Simulation summary

PBE predicts that Zn2As3I [C2/c, no. 15] (under uniaxial strain of +0.75% in the [010] direction) has a volume of 24.4 Å³ per atom.
PBE gives Pb2ZrRuO6 [P4mm, no. 99] a volume of 13.8 Å³ per atom.
CHGNet 0.3.0 (machine-learned potential) gives Cu3In2AlO6 [C2/m, no. 12] (under uniaxial strain of +2% in the [100] direction) a volume of 12.9 Å³ per atom.
LDA gives Ca2TiMnO6 [P4/mmm, no. 123] (remark: not the ground state) a volume of 10.5 Å³ per atom.
LDA predicts that hcp nickel has a volume of 10.1 Å³ per atom. As measured, Ni (Fm-3m) has a volume of 10.94 Å³/atom (293 K, diffraction).
PBE predicts that Y2ScAlO6 [P-6m2] (at 1.5 GPa) has a volume of 12.8 Å³ per atom.
PBE gives Ag2ClBr [R-3m, no. 166] a volume of 23.4 Å³ per atom.
r²SCAN gives Al2NP [P3m1] a volume of 14.9 Å³ per atom.
PBE gives TiGeSi [F222, no. 22] (under uniaxial strain of -3% in the [001] direction) a volume of 14.9 Å³ per atom.
r²SCAN predicts that InAlPAs [P3m1] has a volume of 24.3 Å³ per atom.
PBEsol predicts that TaAs2 (tantalum diarsenide) [C2/m, no. 12] (+0.8% (010) biaxial strain) has a volume of 17.9 Å³ per atom.
PET-OMAD-S+D3(BJ) (machine-learned potential) gives CaMgCl4 [C2/m, no. 12] (under uniaxial strain of -1% in the [010] direction) a volume of 23.2 Å³ per atom.
Buckingham (force field) gives TiO2 (titanium dioxide) [Pnma, no. 62] a volume of 17.1 Å³ per atom. When TiO2 (P42/mnm) is measured, the volume is 10.40 Å³/atom (diffraction).
PET-OMAD-S (machine-learned potential) gives LiNbO3-type lithium tantalate (-2.4% (11-20) biaxial strain) a volume of 10.1 Å³ per atom. Experimentally, unstrained LiTaO3 (R3c) has a volume of 10.56 Å³/atom (diffraction).
PBEsol gives NbWCo6 [P-6m2, no. 187] (-1.2% (0001) biaxial strain) a volume of 11.1 Å³ per atom.
PET-OMat-S (machine-learned potential) gives CsLuC2O6 [C2/c, no. 15] (under uniaxial strain of -2% in the [100] direction) a volume of 15.7 Å³ per atom.